Simulation summary

Task: estimate the PET-OMat-S (machine-learned potential) result for Hf4RhIn (P4/mmm, #123).
Answer: volume 20.7 Å³/atom

Q: What does PET-OMat-S (machine-learned potential) give for Sc2GeSe (R-3m, #166)?
A: The volume is 21.0 Å³/atom.

Task: estimate the rVV10 result for Si2SSe3 (C2/m, #12).
Answer: volume 27.2 Å³/atom

Task: estimate the HSE06 result for Ba2Ca2Sn2As3P (Cm, #8).
Answer: volume 30.0 Å³/atom

As measured, CsAuO (I4/mmm) has a volume of 26.54 Å³/atom (diffraction).
Q: What does PBEsol give for CsAuO (I4/mmm, #139)?
A: The volume is 26.1 Å³/atom.

Q: What does r²SCAN give for MgCdSSe (Pm, #6)?
A: The volume is 25.7 Å³/atom.

Task: estimate the PET-OMat-S (machine-learned potential) result for Cs2La2Bi2Se (I4/mmm).
Answer: volume 46.9 Å³/atom

Task: estimate the PBEsol result for SrMgGa4 (P-6m2).
Answer: volume 20.6 Å³/atom